compound	space group	case	functional	remark	result	experiment
triclinic As4In7PSb2	No. 1	neutral P on the As site (site 3 of 4), 28 atoms per supercell	M06-SX	-	theoretical maximum bandgap in the neighbourhood of the Fermi energy 0.225 eV; theoretical energy separation between the highest filled and lowest empty states 0.225 eV	-
monoclinic cesium potassium indium bromide Cs2KInBr4	No. 10	-	PBEsol	-	theoretical maximum bandgap in the neighbourhood of the Fermi energy 2.794 eV; theoretical energy separation between the highest filled and lowest empty states 2.794 eV	-
rhombohedral indium gallium zinc oxide InGaZnO4	No. 160	Rh replacing In, 1 of 4 replaced	HSE06	-	theoretical maximum bandgap in the neighbourhood of the Fermi energy 2.643 eV; theoretical energy separation between the highest filled and lowest empty states 2.643 eV	undoped InGaZnO4 (R-3m): band gap 3.5 eV (single crystal)
monoclinic potassium silver cadmium sulfide KAgCdS2	No. 13	neutral vacancy on the Cd sublattice, 30 atoms per supercell	r2SCANh	-	theoretical maximum bandgap in the neighbourhood of the Fermi energy 2.594 eV; theoretical energy separation between the highest filled and lowest empty states 2.594 eV	undoped KAgCdS2 (alloy, P-3m1): band gap 1.92 eV (diffuse reflectance)
Ca4Al5NiO13	P-42c	middle pair	HSE06	-	theoretical maximum bandgap in the neighbourhood of the Fermi energy 3.595 eV; theoretical energy separation between the highest filled and lowest empty states 3.595 eV; total spin magnetic moment of the cell 6 μ_B; highest spin moment of any atom 2.089 μ_B	-
orthorhombic CaO4Se	No. 64	N replacing O (site 1 of 3), 1 of 16 replaced	optB88-vdW	doubtful	theoretical maximum bandgap in the neighbourhood of the Fermi energy 2.346 eV	-
ScInN2	R3m	-	HSE06	-	theoretical maximum bandgap in the neighbourhood of the Fermi energy 1.858 eV; theoretical energy separation between the highest filled and lowest empty states 1.858 eV	-
cubic magnesium carbide Mg2C	No. 225	-	HSE06	-	theoretical maximum bandgap in the neighbourhood of the Fermi energy 1.401 eV; theoretical energy separation between the highest filled and lowest empty states 1.401 eV	-
rhombohedral Br6Li2RbSb	No. 148	Pb replacing Sb, 1 of 4 replaced	HISS	-	theoretical maximum bandgap in the neighbourhood of the Fermi energy 3.177 eV; total spin magnetic moment of the cell 1 μ_B; highest spin moment of any atom 0.202 μ_B	-
MnPdO4	-	sheet	HSE06	-	theoretical maximum bandgap in the neighbourhood of the Fermi energy 3.213 eV; theoretical energy separation between the highest filled and lowest empty states 3.213 eV; highest spin moment of any atom 2.825 μ_B	-
scheelite O4ScV	-	-	DD-r2SCANH	-	theoretical maximum bandgap in the neighbourhood of the Fermi energy 4.383 eV; theoretical energy separation between the highest filled and lowest empty states 4.383 eV	O4ScV (I41/amd): optical gap 3.49 eV (77 K, lowest band of the luminescence excitation spectrum)
tetragonal AlGa2NP2	No. 119	Si replacing Al, 1 of 5 replaced	LDA	-	theoretical maximum bandgap in the neighbourhood of the Fermi energy 0.563 eV; theoretical energy separation between the highest filled and lowest empty states 0.000 eV	-
monoclinic OsSbTe	No. 14	-	HLE16	-	theoretical maximum bandgap in the neighbourhood of the Fermi energy 0.672 eV; theoretical energy separation between the highest filled and lowest empty states 0.672 eV	-
rhombohedral rubidium silver fluoride RbAgF2	No. 166	neutral vacancy on the Rb sublattice, 28 atoms per supercell	HSE06	-	theoretical maximum bandgap in the neighbourhood of the Fermi energy 3.412 eV; theoretical energy separation between the highest filled and lowest empty states 0.314 eV; total spin magnetic moment of the cell 1 μ_B; highest spin moment of any atom 0.121 μ_B	-
rhombohedral sodium indium bismuth iodide NaIn2BiI6	No. 146	neutral vacancy on the I sublattice (site 1 of 2), 30 atoms per supercell	HSE06	-	theoretical maximum bandgap in the neighbourhood of the Fermi energy 1.457 eV; theoretical energy separation between the highest filled and lowest empty states 1.457 eV; total spin magnetic moment of the cell 1 μ_B; highest spin moment of any atom 0.489 μ_B	-
LiLaPtSn	F-43m	-	HSE06	-	theoretical maximum bandgap in the neighbourhood of the Fermi energy 0.910 eV; theoretical energy separation between the highest filled and lowest empty states 0.910 eV	-
monoclinic magnesium cadmium zinc oxide MgCdZnO3	No. 12	Ca replacing Mg, 1 of 6 replaced	HSE06	-	theoretical maximum bandgap in the neighbourhood of the Fermi energy 2.262 eV; theoretical energy separation between the highest filled and lowest empty states 2.262 eV	-
monoclinic ordered CuGa0.75Al0.25O2	No. 10	-	N12	-	theoretical maximum bandgap in the neighbourhood of the Fermi energy 1.421 eV; theoretical energy separation between the highest filled and lowest empty states 1.421 eV	-
tetragonal ordered GaP0.25As0.75	No. 115	S replacing P, 1 of 4 replaced	HSE06	-	theoretical maximum bandgap in the neighbourhood of the Fermi energy 1.349 eV; theoretical energy separation between the highest filled and lowest empty states 0.000 eV	GaP0.25As0.75 (alloy, F-43m): band gap 1.72 eV (film, photoluminescence)
orthorhombic MoSTe	No. 62	Br replacing S, 1 of 8 replaced	rVV10	-	theoretical maximum bandgap in the neighbourhood of the Fermi energy 0.477 eV; theoretical energy separation between the highest filled and lowest empty states 0.000 eV	-
triclinic H4INaO2	No. 2	-	r2SCAN	-	theoretical maximum bandgap in the neighbourhood of the Fermi energy 4.326 eV; theoretical energy separation between the highest filled and lowest empty states 4.326 eV	-
hexagonal cesium zinc arsenide CsZnAs	No. 187	neutral As interstitial, 36 atoms per supercell	HSE06	-	theoretical maximum bandgap in the neighbourhood of the Fermi energy 1.249 eV; theoretical energy separation between the highest filled and lowest empty states 0.000 eV	-
BaLa2FeS5	I4/mcm	Al substituting for Fe, 1 in 4	HSEsol	doubtful	theoretical maximum bandgap in the neighbourhood of the Fermi energy 0.731 eV	-
cubic O2Sn	No. 205	-	r2SCAN	-	theoretical maximum bandgap in the neighbourhood of the Fermi energy 1.561 eV; theoretical energy separation between the highest filled and lowest empty states 1.561 eV	O2Sn (P42/mnm): band gap 3.6 eV (300 K, optical)
tetragonal ordered ZnS0.5Se0.25Te0.25	No. 115	O replacing S, 1 of 8 replaced	DD-r2SCANH	-	theoretical maximum bandgap in the neighbourhood of the Fermi energy 1.807 eV; theoretical energy separation between the highest filled and lowest empty states 1.807 eV	-
orthorhombic AlCGa6N6	No. 20	long dopant–dopant distance	vdW-DF2	doubtful: the moment doesn't fit the electron count, so bands are partly filled on this k-mesh	theoretical maximum bandgap in the neighbourhood of the Fermi energy 1.861 eV; theoretical energy separation between the highest filled and lowest empty states 0.000 eV	-
trigonal calcium magnesium sulfide Ca2MgS3	No. 164	-	HSE06	-	theoretical maximum bandgap in the neighbourhood of the Fermi energy 3.571 eV; theoretical energy separation between the highest filled and lowest empty states 3.571 eV	-
rhombohedral ordered W0.8Mo0.2S2	No. 160	-	r2SCAN0	-	theoretical maximum bandgap in the neighbourhood of the Fermi energy 2.045 eV; theoretical energy separation between the highest filled and lowest empty states 2.045 eV	-
delafossite AlCuO2	No. 166	Fe replacing Cu, Fe doping level: 14.3%	r2SCAN+rVV10	doubtful: the run may have ended in a false, metastable or unconverged electronic or spin state	theoretical maximum bandgap in the neighbourhood of the Fermi energy 0.933 eV; theoretical energy separation between the highest filled and lowest empty states 0.000 eV	-
SSeSn	-	As replacing S in a sheet, 1 of 12 replaced	r2SCAN	doubtful	theoretical maximum bandgap in the neighbourhood of the Fermi energy 0.601 eV	-
vacancy-ordered double perovskite Cl6HfRb2	No. 225	Ta replacing Hf, 1 of 4 replaced	HSE06	-	theoretical maximum bandgap in the neighbourhood of the Fermi energy 2.933 eV; theoretical energy separation between the highest filled and lowest empty states 1.533 eV; total spin magnetic moment of the cell 1 μ_B; highest spin moment of any atom 0.732 μ_B	-
beta-NaFeO2-type MgN2Si	-	Sb replacing Mg, Sb doping level: 25%	optB86b-vdW	doubtful: the cells may differ in a second way, such as a distortion that only some of them made, so their differences needn't come from the stated change	theoretical maximum bandgap in the neighbourhood of the Fermi energy 1.044 eV; theoretical energy separation between the highest filled and lowest empty states 0.000 eV	undoped MgN2Si (wurtzite-type superstructure, orthorhombic, Pna21): band gap 5.6 eV (powder, X-ray absorption and emission spectroscopy)